Computed values

With PBEsol, we obtain for AgCu₂Sn₄ in C2/m, No. 12 (same cell size and shape as NiCu₂Sn₄) a B_0 of 128 GPa.
In experiments on CsPbI3 (Pnma), the bulk modulus is 14 GPa (powder, synchrotron XRD in a diamond anvil cell). With PBEsol, we obtain for cesium lead iodide in Cmcm, No. 63 a B_0 of 15 GPa.
With PBEsol, we obtain for CaYPd₂Sn₂ in P3̄m1, No. 164 a B_0 of 63 GPa.
Calculations on AuCu2GeTe4 in Aem2 with SevenNet-0 (machine-learned potential) yield a B_0 of 52 GPa.
Calculations on W6Ni7 in R-3m with PET-OMat-S (machine-learned potential) yield a B_0 of 254 GPa.
With MACE-MPA-0 (machine-learned potential), we obtain for BaLu₂O₄ in Fd3̄m, No. 227 a B_0 of 105 GPa.
Calculations on Ba₂IrCuZn₄ in Amm2, No. 38 with PET-MAD-S 1.6 (machine-learned potential) yield a B_0 of 51 GPa.
With SevenNet-0 (machine-learned potential), we obtain for Re₃Ir in Pm3̄m, No. 221 a B_0 of 362 GPa.
Calculations on NbAg₂ in P6/mmm, No. 191 (same cell size and shape as NbCu₂) with MACE-MPA-0 (machine-learned potential) yield a B_0 of 407 GPa.
With PET-MAD-S 1.6 (machine-learned potential), we obtain for ordered Hg₀.₂₅Zn₀.₇₅S₀.₅Te₀.₅ in R3m, No. 160 a B_0 of 54 GPa.
With MACE-MPA-0 (machine-learned potential), we obtain for LaCu₂Ga₂ in P4/nmm, No. 129 (same cell size and shape as SrCu₂Ga₂) a B_0 of 64 GPa.
With PET-OMAD-S (machine-learned potential), we obtain for Ta2Ti3Si4 in P21/c a B_0 of 166 GPa.
With PET-OMat-S (machine-learned potential), we obtain for IrMoO₅ in Amm2, No. 38 a B_0 of 180 GPa.
With PET-OMAD-S (machine-learned potential), we obtain for CsTl₂NbTe₄ in I4̄2m, No. 121 a B_0 of 16 GPa.
Calculations on Zr₆NO in R3̄, No. 148 with PBEsol yield a B_0 of 142 GPa.
Calculations on Pb₂HgSe₂Te in Cm, No. 8 with PET-MAD-S 1.6 (machine-learned potential) yield a B_0 of 21 GPa.
Calculations on BaAlCuS₃ in Cmcm, No. 63 with MACE-MPA-0 (machine-learned potential) yield a B_0 of 56 GPa.
With PBEsol, we obtain for Hf2FeIn in P4/mmm a B_0 of 127 GPa.
With PBEsol, we obtain for CaMg₅As₄ in P3̄m1, No. 164 a B_0 of 55 GPa.
With PET-OMat-S (machine-learned potential), we obtain for MnAlSbS in R3m, No. 160 (remark: not the ground state) a B_0 of 48 GPa.
With r2SCAN, we obtain for Hg₂SiSe₄ in I4̄2m, No. 121 a B_0 of 31 GPa.
With SevenNet-0 (machine-learned potential), we obtain for Li₂HgGeS₃Se in Cc, No. 9 a B_0 of 29 GPa.
Calculations on V₇Ni in Im3̄m, No. 229 with BEEF-vdW yield a B_0 of 188 GPa.
With PET-OMat-S (machine-learned potential), we obtain for HfSe2 in Pca21 a B_0 of 77 GPa.
Calculations on InB₆As₇ in R3, No. 146 with GFN1-xTB (tight binding) yield a B_0 of 130 GPa.
With MACE-MPA-0 (machine-learned potential), we obtain for CaSc₂Zn₆ in P6/mmm, No. 191 a B_0 of 58 GPa.
With r2SCAN+rVV10, we obtain for CoI3 in C2/m a B_0 of 21 GPa.
Calculations on Ca₂In in P6̄2m, No. 189 (same cell size and shape as Sr₂In) with HSE06 yield a B_0 of 11 GPa.
With LDA, we obtain for Cr₃Ir in Pm3̄m, No. 221 a B_0 of 337 GPa.
With PBEsol, we obtain for Ti₂MnFe in Pm3̄m, No. 221 a B_0 of 199 GPa.
Calculations on ordered Mg₀.₅Zn₀.₅MoN₂ in P3̄m1, No. 164 with PET-OMat-S (machine-learned potential) yield a B_0 of 247 GPa.
Calculations on ordered Cs₂Rb₀.₅K₀.₅Sb in P6̄2m, No. 189 with PET-OMat-S (machine-learned potential) yield a B_0 of 9 GPa.